First-principles data

* BaSrSeTe [R3m]: WC electron effective mass 0.33 m0
* Ga₃AsSb₂ [Cmc2₁]: B3LYP calculated band gap E_g 0.6 eV
* AlZnBa₂ [P4/mmm]: DFT-HSE06 formation enthalpy -0.1 eV per atom
* RuCuCaGe₂ [I4̄m2]: DFT-r2SCAN out-of-plane (c-axis) ρλ product 22.12 10⁻¹⁶ Ω m²
* Pt₃V [Pm3̄m]: DFT-HSE06 magnetic moment 0.3 μ_B/atom [lab value: saturation moment per atom 0.025 μB (4.2 K, high-field magnetization to 150 kOe)]
* LiCu3TiSe4 [P-43m]: DFT-HSE06 calculated minimum direct band gap 2.692 eV
* Hf4CuZnN2 [P-6m2], on the lattice of Hf4AuZnN2: DFT-PBEsol density of states N(E) averaged over approximately E_F ± 0.2 eV 0.594 states/eV per atom
* HfSiO4 [I41md]: DFT-PBEsol theoretical density 7.395 g cm⁻³, nearest-neighbor distance averaged over all atoms 1.808 Å, a 6.381 Å, length of lattice vector c 5.968 Å, average distance between Si and its 6 nearest neighbours 1.843 Å, average distance between Hf and its 6 nearest neighbours 2.050 Å [lab value: HfSiO4 (hafnon (zircon type), I41/amd): density 6.97 g/cm³]
* Ta₂W₃C₅ [P6̄m2]: DFT-r2SCAN e-ph resistivity at 300 K (I ∥ ab) 22.59 uOhm cm, ρ_ph(300 K) along c 155.7 uOhm cm, EPC constant λ 0.512, electronic mean free path ℓ at 300 K 4.308 nm
* Pt3Au6ZnHg2 [Cmm2], -1% biaxial strain in the (100) plane: DFT-PBEsol (remark: without LO-TO splitting) maximum zone-center phonon frequency (no LO-TO splitting) 166 cm⁻¹
* CrCo2Al [Fm-3m], +2% biaxial strain in the (001) plane, other dimensions held: optB88-vdW calculated band gap E_g 0.0 eV [lab value: unstrained CrCo2Al (L2_1, Fm-3m): band gap 0 eV (metallic, no gap)]
* ZnHg₃MgTe₅ [R3m]: DFT-PBEsol lowest zone-center optical phonon frequency (negative if imaginary) 16.92 cm⁻¹
* MgAs₂ [I4₁22]: DFT-r2SCAN calculated band gap E_g 1.2 eV
* RhCdTlBr₆ [P312]: DFT-HSE06 formation enthalpy -0.9 eV per atom
* MgSr₂Ba [P4mm]: MS2 density of states N(E) averaged over approximately E_F ± 0.2 eV 1.141 states/eV per atom, mean Fermi speed 2.569 10⁵ m/s
* RbAg2AuS2 [C2/m], +1.6% biaxial strain in the (010) plane: DD-RSH-CAM+SOC calculated band gap E_g 3.3 eV
* B8As7P [P3m1]: PET-MAD-S 1.6 (machine-learned potential) formation enthalpy -0.1 eV per atom
* Hf2SSeTe2 [P3m1]: DFT-HSE06 (remark: doubtful) calculated band gap E_g 0.3 eV
* Ca₄TeSeF₄ [Cmmm], +1% equibiaxial strain in (001): DFT-HSE06 (remark: without LO-TO splitting) maximum zone-center phonon frequency (no LO-TO splitting) 370 cm⁻¹
* Y₄As₃S [Cmmm]: r2SCAN+rVV10 (remark: doubtful: it includes the strain energy of another functional's geometry) formation enthalpy -2.0 eV per atom
* ordered GaAs₀.₂₅P₀.₇₅ [Cm]: PET-OMAD-S (machine-learned potential) incompressibility 75 GPa
* SiO₂ (silicon(IV) oxide) [P2₁/c], -0.8% equibiaxial strain in (001): DFT-PBEsol cell volume per atom 15 Å³/atom [lab value: unstrained SiO2 (P3121): volume 12.56 Å³/atom (diffraction)]
* Cu₂AgIr [P4/mmm], at 5 gigapascals: DFT-PBEsol density of states N(E) averaged over approximately E_F ± 0.2 eV 0.895 states/eV per atom, mean Fermi speed 3.517 10⁵ m/s
* CuNiIn₂ [P4/mmm]: DFT-r2SCAN density of states N(E) averaged over approximately E_F ± 0.2 eV 0.254 states/eV per atom, mean Fermi speed 9.994 10⁵ m/s, intraband plasma frequency ω_p (isotropic average) 6.809 eV, free-carrier plasma energy in the ab plane 6.897 eV, free-carrier plasma energy in the c direction 6.628 eV, orientation-averaged ρλ product 11.30 10⁻¹⁶ Ω m²
* AgAlS₂ (silver aluminum disulfide) [P4̄m2]: DFT-PBEsol lowest zone-center optical phonon frequency (negative if imaginary) 64.70 cm⁻¹
* Hf3MnO [Pm-3m]: DFT-PBEsol magnetic moment 0.5 μ_B/atom
* In4AlPAs4 [Imm2]: GW (G₀W₀@PBE) calculated minimum direct band gap 0.802 eV
* Mn3Cu [Pm-3m]: PET-OMat-S (machine-learned potential) cell volume per atom 12 Å³/atom
* BaHSI [P6₃mc]: DFT-PBEsol incompressibility 19 GPa
* Sc₄ZnMgO₈ [R3m]: DFT-HSE06 calculated band gap E_g 5.7 eV
* ordered In₀.₄Al₀.₆P [I4̄m2], at 1 gigapascals: DFT-r2SCAN (remark: without LO-TO splitting) maximum zone-center phonon frequency (no LO-TO splitting) 457 cm⁻¹
* HgMgAg₂F₆ [R3̄]: DFT-r2SCAN static relative permittivity 16